Simulation summary

Calculations on bcc gold with WC yield a V/N of 17.3 Å³/atom. In experiments on Au (Fm-3m), the volume is 16.96 Å³/atom (diffraction).
Calculations on MgZnO₂ (No. 59) with SevenNet-0 (machine-learned potential) yield a V/N of 9.9 Å³/atom.
Calculations on Mg₂Pt₃Si (No. 166) with DFT (r2SCAN) yield a V/N of 16.0 Å³/atom.
With CHGNet 0.3.0 (machine-learned potential), we obtain for SrCeI4 (C2/c) a V/N of 40.5 Å³/atom. Measurements on it find a volume of 38.24 Å³/atom (diffraction).